Crystal	Symmetry	Case	experiment	Theory	Remark	Result
tetragonal Al<sub>2</sub>GeSe	I-42d, No. 122	+1% equibiaxial strain in (001)	-	DFT-PBEsol	doubtful	mean electronic dielectric constant ε<sub>∞</sub> 11.11; zero-frequency electronic refractive index (directional average) 3.332
tetragonal Au<sub>3</sub>MoZn<sub>2</sub>	P4/mmm, No. 123	-	-	DFT-PBEsol	-	K<sub>0</sub> 171 GPa
MnPd2PtO6	Cmmm	+1.5% biaxial strain in the (001) plane	-	DFT (r2SCAN)	-	net magnetic moment μ 0.44 μB per atom
tetragonal Ca<sub>2</sub>La<sub>2</sub>Rh	P4/mmm, No. 123	-	-	DFT-PBEsol	-	min. optical phonon freq. at Γ (imag. as negative) 57.58 cm^-1; phonon-induced electrical resistivity parallel to the basal plane at 300 K 64.38 μΩ·cm; 300 K lattice-scattering resistivity along c 62.94 μΩ·cm; electron-phonon coupling constant λ 0.489; conduction-electron mean free path at 300 K 3.761 nm
Li3MoO3F3	R3	-	-	DFT-PBEsol	without LO-TO splitting	highest optical phonon frequency at Γ 918 cm^-1
Zr3HfN2	Amm2	-	-	WC	-	N(E) within ~0.2 eV of E<sub>F</sub> 0.492 states/eV per atom
AuCu	R-3m	-	AuCu (P4/mmm): volume = 14.39 Å³/atom (diffraction)	EAM (force field)	doubtful: it relaxed to a cell whose proportions differ from the given one's by over 8%	atomic volume 13.9 Å3/atom
tetragonal AsGeRu<sub>2</sub>Y	I4mm, No. 107	-	-	HSE03	-	min. optical phonon freq. at Γ (imag. as negative) 124.8 cm^-1
trigonal BiGeTe<sub>3</sub>	P-31m, No. 162	-	-	DFT (LDA)	-	ΔE<sub>f</sub> -0.12 eV/atom
InPbTe	R-3m	-	-	DFT (LDA)	-	N(E) within ~0.2 eV of E<sub>F</sub> 0.197 states/eV per atom
K2MoOBr5	I4mm	-	-	hybrid DFT (HSE06)	-	ΔE<sub>f</sub> -1.45 eV/atom
MgZn5S4Se2	P3m1	-2% biaxial strain in the (0001) plane	-	DFT-PBEsol	-	strain energy per atom 7.309 meV/atom; mean in-plane normal stress in the tension-positive convention -2.890 GPa
orthorhombic B<sub>4</sub>NbZr	Pmma, No. 51	SL with (m, n) = (2, 2)	-	DFT-PBEsol	-	elastic Debye temperature θ<sub>D</sub> 901.9 K
orthorhombic C<sub>4</sub>HfTa<sub>3</sub>	Pmmm, No. 47	-	-	DFT (LDA)	-	ΔE<sub>f</sub> -0.78 eV/atom
tetragonal HfNiZn	I4mm, No. 107	-	-	r2SCAN+rVV10	-	atomic volume 14.8 Å3/atom
tetragonal zircon BiO<sub>4</sub>V	I4<sub>1</sub>/amd, No. 141	uniaxially strained by +4.5% along [001]	-	DFT (r2SCAN)	-	computed E<sub>g</sub> 2.78 eV
tetragonal MoSbTi<sub>2</sub>	P4/mmm, No. 123	-	-	MACE-MPA-0 (machine-learned potential)	without LO-TO splitting	highest optical phonon frequency at Γ 184 cm^-1
rhombohedral AlTe	R-3m, No. 166	+0.75% equibiaxial strain in (0001)	-	mTASK	-	computed E<sub>g</sub> 2.19 eV
orthorhombic Ni<sub>2</sub>W	Immm, No. 71	+1% equibiaxial strain in (001)	-	DFT (r2SCAN)	-	atomic volume 12.3 Å3/atom
orthorhombic HfN<sub>4</sub>TiZr<sub>2</sub>	Pmmm, No. 47	-	-	DFT-PBEsol	-	K<sub>0</sub> 273 GPa
orthorhombic BSe	Fmm2, No. 42	-	-	r2SCAN+D3(BJ)	doubtful	lattice constant b 14.50 Å
rhombohedral As<sub>2</sub>In<sub>5</sub>PSb<sub>2</sub>	R3m, No. 160	-	-	PET-MAD-S 1.6 (machine-learned potential)	-	ΔE<sub>f</sub> -0.29 eV/atom
rhombohedral Br<sub>6</sub>InRb<sub>2</sub>Sc	R3, No. 146	same cell size and shape as K<sub>2</sub>ScInBr<sub>6</sub>	-	DFT-PBEsol	-	static dielectric constant κ 11.5
tetragonal Br<sub>5</sub>ClPtTl<sub>2</sub>	I4mm, No. 107	-	-	WC	-	electron effective mass m* 0.37 m₀